* AlB2-type chromium diboride in No. 191: LDA volume 7.2 Å³ per atom [lab value: volume = 7.82 Å³/atom (diffraction)]
* AlNb₂W in No. 123: r2SCAN density of states within about 0.4 eV of the Fermi level 0.655 states/eV per atom
* MgN₃PZn in No. 8, 2/2 superlattice: HSE06+BSE refractive index at 589 nm with excitons 2.236
* NiSc in No. 221: SevenNet-l3i5 (machine-learned potential) volume 15.8 Å³ per atom [lab value: volume = 15.94 Å³/atom (diffraction)]
* V2Co3Rh3 in R-3m, 1 + 1 superlattice: r2SCAN+rVV10 (remark: doubtful: it includes the strain energy of another functional's geometry) formation energy -0.15 eV per atom
* A15 AuTa₃: r2SCAN volume 17.7 Å³ per atom [lab value: volume = 17.78 Å³/atom (diffraction)]
* NbAu4Ag in P4/mmm: WC calculated band gap 0.00 eV
* Ag2Ga in Cmcm: MACE-MPA-0 (machine-learned potential) volume 17.6 Å³ per atom
* chalcopyrite magnesium silicon arsenide: PET-OMat-S (machine-learned potential) formation energy -0.30 eV per atom
* BCNi₂ in No. 38, 3/3 superlattice: MS-B86bl density of states within about 0.4 eV of the Fermi level 0.460 states/eV per atom
* ordered Na₂Si₀.₅Ge₀.₅O₃ in No. 8, 2/2 superlattice: HSE06 calculated band gap 5.13 eV
* ordered RbTe₀.₅Se₀.₅S₂ in No. 1: r2SCAN mean electron effective mass 0.82 electron masses
* AsPPdY in No. 129: r2SCAN bulk modulus 101 GPa
* SSeV in No. 156, 3/3 superlattice: HSE06+D3(BJ) calculated band gap 0.00 eV
* Cu2As2SeS in Pmc21, 1 + 1 superlattice: PBEsol formation energy -0.15 eV per atom
* ordered MnRhCoAl₀.₅Ga₀.₅ in No. 115, 2/2 superlattice: r2SCAN net magnetic moment 1.12 μB per atom
* L10 IrV: PBEsol formation energy -0.49 eV per atom
* Co₂FeMn₂Ni₂Pt in No. 38, 1/1 superlattice: TM net magnetic moment 1.56 μB per atom
* HfNbSe₂Te₂ in No. 156: HSE06 calculated band gap 0.00 eV
* ordered ReAl₀.₅Ga₀.₅Si in No. 11, 2/2 superlattice: BLYP formation energy -0.17 eV per atom
* CoFe₄MnNi₂Pt₄ in No. 99, 2/2 superlattice: PBEsol volume 12.7 Å³ per atom
* AgAuLa₂O₄ in No. 2, 1/1 superlattice: SevenNet-0+D3(BJ) (machine-learned potential) formation energy -2.23 eV per atom
* AgInSTe in No. 160: LDA (remark: doubtful: it includes the strain energy of another functional's geometry) formation energy -0.19 eV per atom
* Pt2Pd2Ni2AlGa in Pmmm, 2 + 2 superlattice: r2SCAN density of states within about 0.4 eV of the Fermi level 0.604 states/eV per atom, spin polarisation near the Fermi level -53.01 %, largest spin moment on one atom 0.675 μB